Computed values

formula & symmetry & case & method & remark & volume [Å³/atom] & experimental value \\
\hline
RbNaTeCl6 & P312 & -3.6% uniaxial strain along [1-100] & r2SCAN+D3(BJ) & - & 32.1 & - \\
ordered Mg$_{0.4}$Cd$_{0.6}$S & #44 & biaxially strained by +1% in the (100) plane & SevenNet-l3i5+D3(BJ) (machine-learned potential) & - & 24.2 & - \\
BTeF & #38 & - & HSE06+D3 & - & 25.7 & - \\
ordered Mg$_{0.5}$Zn$_{0.5}$S & #122 & ε_[110] = +1%, uniaxial & PET-OMat-S (machine-learned potential) & - & 21.7 & - \\
SnZn$_3$ & #166 & - & DFT-PBEsol & - & 18.0 & - \\
MoW3 & Immm & -1% biaxial strain in the (010) plane & DFT-r2SCAN & - & 15.7 & - \\
GaIn$_2$Y$_6$P$_3$ & #12 & - & PET-OMat-S (machine-learned potential) & - & 25.7 & - \\
Ca2SSe & R-3m & +1.5% uniaxial strain along [0001] & DFT-PBEsol & - & 23.9 & - \\
Sr$_2$MgSb$_2$ & #164 & - & DFT (LDA) & - & 32.6 & - \\
Ca2RhNiZn & Imm2 & - & r2SCAN+rVV10 & - & 19.2 & - \\
ScBa$_2$AsO$_6$ & #225 & - & SOGGA & - & 12.6 & - \\
Be$_2$RaAs$_2$ & #139 & - & DFT-PBEsol & - & 19.9 & - \\
Pb4Cd2Se3Te3 & Cm & - & DFT-PBEsol & - & 28.7 & - \\
BiIn$_2$SbS$_6$ & #31 & biaxially strained by +1.5% in the (100) plane & MACE-MPA-0 (machine-learned potential) & - & 26.3 & - \\
MoNb$_2$TiN$_4$ & #25 & - & rev-vdW-DF2 & - & 10.3 & - \\
Ni$_3$MgB & #221 & - & MACE-MPA-0 (machine-learned potential) & - & 11.5 & - \\
Zn$_2$AlSbSO$_5$ & #1 & - & MACE-MPA-0+D3(BJ) (machine-learned potential) & - & 11.9 & - \\
Zn$_7$HgS$_6$Te$_2$ & #156 & - & DFT-r2SCAN & - & 22.5 & - \\
rhombohedral Bi & R-3m & +3% uniaxial strain along [1-100] & PET-OMat-S (machine-learned potential) & doubtful: it relaxed to a cell whose proportions differ from the given one's by over 8% & 36.5 & unstrained Bi (R-3m): volume 35.39 Å³/atom (diffraction) \\
Zn$_2$MgS$_2$Te & #44 & - & DFT-r2SCAN & - & 23.5 & - \\
Ta3Os2RuFe3Zn3 & Imm2 & - & PET-OMat-S (machine-learned potential) & - & 14.2 & - \\
Pb$_3$Mg$_2$S$_3$Se$_2$ & #166 & biaxially strained by -2% in the (10$\bar{1}$0) plane & DFT-HSE06 & - & 23.5 & - \\
Ag2AlF5 & Immm & - & DFT (LDA) & - & 12.2 & - \\
zinc aluminum selenide & #111 & - & DFT-PBEsol & - & 23.4 & ZnAl2Se4 (I-4): volume 23.58 Å³/atom (diffraction) \\